Simulation summary

compound & symmetry & system & method & remark & result & lab value \\
\hline
NdCr$_{2}$AsO & I4$_{1}$/amd, No. 141 & - & DFT-r2SCAN & - & density 6.51 g/cm3; energy relative to competing phases 82 meV/atom; total density of states (TDOS) at E$_{F}$ 0.17 per eV per atom & - \\
MnCo$_{4}$Be & P4/nmm, No. 129 & - & DFT-r2SCAN & - & average volume per atom 10.6 Å^3/atom & - \\
RbFe2F6 & P42/mmc & - & r2SCAN+U & - & total magnetic moment per atom 0.00 Bohr magnetons per atom & - \\
Co7Si3 & R-3m & - & DFT-r2SCAN & - & ΔH$_{f}$ -0.27 eV atom⁻¹ & - \\
CrVO3 & R3m & - & r2SCAN+U & - & lattice mismatch strain on SrTiO$_{3}$(111) (best symmetry-preserving match) 0.5 % & - \\
ScNi$_{4}$Al & P$\bar{6}$m2, No. 187 & - & DFT-r2SCAN & - & average volume per atom 13.1 Å^3/atom & - \\
Mn2Ni3Ge & I4/mmm & - & DFT-PBE & - & density 8.23 g/cm3; energy relative to competing phases 38 meV/atom; cohesive energy 4.47 eV atom⁻¹; total density of states (TDOS) at E$_{F}$ 0.76 per eV per atom & - \\
cubic SrCrO$_{3}$ & - & - & DFT-r2SCAN & - & density 5.63 g/cm3; cohesive energy 5.44 eV atom⁻¹; total density of states (TDOS) at E$_{F}$ 0.45 per eV per atom & - \\
wurtzite LiF & - & partner: Li(001) & DFT-PBEsol & - & PBEsol work of adhesion W$_{ad}$ of the interface with Li(001) 0.54 J/m² & - \\
Sr$_{2}$CoO$_{3}$ & P4$_{2}$/mcm, No. 132 & - & DFT-r2SCAN & - & ΔH$_{f}$ -2.21 eV atom⁻¹ & - \\
Heusler Co$_{2}$MnGe & - & - & DFT-r2SCAN & - & average volume per atom 11.5 Å^3/atom & - \\
La2Mn2Co13Br2 & P321 & - & DFT-r2SCAN & - & average volume per atom 17.0 Å^3/atom & - \\
FeAlO$_{3}$ & R3c, No. 161 & - & r2SCAN+U & - & total magnetic moment per atom 0.00 Bohr magnetons per atom & FeAlO3 (orthorhombic, Pna21): saturation moment per atom 0.08 μB (powder, approximate, spontaneous magnetization per Fe) \\
wurtzite LiBr & P6$_{3}$mc, No. 186 & - & DFT-r2SCAN & - & total magnetic moment per atom 0.00 Bohr magnetons per atom & - \\
SrTcO3 & Pm-3m & - & DFT-r2SCAN & - & theoretical E$_{g}$ (direct) 1.61 eV & - \\
BeMo$_{2}$O$_{4}$ & Fd$\bar{3}$m, No. 227 & - & DFT-r2SCAN & - & density 6.64 g/cm3; energy relative to competing phases 101 meV/atom; cohesive energy 5.88 eV atom⁻¹; total density of states (TDOS) at E$_{F}$ 0.11 per eV per atom & - \\
La$_{2}$Co$_{15}$Br$_{2}$ & P$\bar{3}$, No. 147 & - & DFT-r2SCAN & the magnetic order is undecided & maximum atomic magnetic moment μ$_{max}$ 1.99 μB; saturation magnetisation μ_0M_s 0.96 T; abs(P(E$_{F}$)) 48 %; energy gain of the FM state over the most stable alternative spin configuration 0.0 meV per magnetic atom & - \\
full-Heusler Fe$_{2}$TiSn & - & - & DFT-r2SCAN & - & total magnetic moment per atom 0.00 Bohr magnetons per atom & - \\
LaMnSbO & P4/nmm, No. 129 & - & DFT-PBE & - & ΔH$_{f}$ -1.70 eV atom⁻¹ & - \\
CsFe$_{2}$AsS & I4mm, No. 107 & - & DFT-r2SCAN & - & average volume per atom 23.2 Å^3/atom & - \\
LaCoMnO$_{6}$ & P312, No. 149 & - & DFT-r2SCAN & - & in-plane strain for the best simple symmetry-conserving match to the nickel (111) substrate 0.3 % & - \\
NiCrO$_{3}$ & R32, No. 155 & - & r2SCAN+U & - & ΔH$_{f}$ -1.69 eV atom⁻¹ & - \\
Mn2RuTlTe & P4/nmm & - & DFT-r2SCAN & - & ΔH$_{f}$ -0.21 eV atom⁻¹ & - \\
Mn$_{7}$NiSn & P3m1, No. 156 & - & DFT-r2SCAN & - & in-plane strain for the best simple symmetry-conserving match to the cobalt (0001) substrate 1.8 % & - \\
HfCoNi & I4mm, No. 107 & - & DFT-r2SCAN & - & average volume per atom 14.1 Å^3/atom & - \\
CmNiSnH$_{2}$ & P6$_{3}$/mmc, No. 194 & - & DFT-r2SCAN & - & in-plane strain for the best simple symmetry-conserving match to the cobalt (0001) substrate 1.5 % & - \\
ordered Na$_{0.5}$Li$_{0.5}$FeO$_{2}$ & I$\bar{4}$, No. 82 & - & r2SCAN+U & - & maximum atomic magnetic moment μ$_{max}$ 3.70 μB; saturation magnetisation μ_0M_s 0.00 T; energy gain of the FM state over the most stable alternative spin configuration -277 meV per magnetic atom & - \\
BaCoS$_{2}$ & Pmmn, No. 59 & - & DFT-r2SCAN & - & maximum atomic magnetic moment μ$_{max}$ 2.14 μB; saturation magnetisation μ_0M_s 0.00 T; energy gain of the FM state over the most stable alternative spin configuration -107 meV per magnetic atom & BaCoS2 (P4/nmm): ordered moment 3 μB (for Co, roughly, by neutron diffraction, on a powder) \\
Heusler Ni2MnSb & Fm-3m & double counting: fixed, kelvin: 600 & PBEsol+DMFT at 600 K with a fixed double counting, paramagnetic & - & DMFT gap in the paramagnetic phase 0.0 eV; largest long-lived local moment along one axis in paramagnetic DMFT 3.6 μB; largest equal-time local moment along one axis in DMFT 3.73 μB & - \\
KCo$_{2}$Se$_{2}$ & I4/mmm, No. 139 & - & DFT-r2SCAN & - & average volume per atom 20.8 Å^3/atom & - \\
Mn2Co13Be3Si2 & I4/mmm & - & DFT-PBE & - & density 7.58 g/cm3; energy relative to competing phases 58 meV/atom; cohesive energy 4.88 eV atom⁻¹; total density of states (TDOS) at E$_{F}$ 0.66 per eV per atom & - \\
Sc2CBr & P63/mmc & - & DFT-r2SCAN & - & density 4.37 g/cm3; cohesive energy 5.36 eV atom⁻¹; total density of states (TDOS) at E$_{F}$ 0.417 per eV per atom & - \\